First-principles data

compound; space group; functional; result; measured
Na3Au3As2; R-3m; r2SCAN+rVV10; bulk modulus 41 GPa; -
YbPdSn2; Cmcm; r2SCAN meta-GGA; volume 23 Å³ per atom; volume = 22.63 Å³/atom (diffraction)